TbCu(SO4)(OH)3 (Pnma): calculated and measured properties

Volume. Measurements give 10.64 Å³/atom (223 K, diffraction). Calculations give 10.59 Å³/atom with r2SCAN+U and 10.58 Å³/atom with r²SCAN.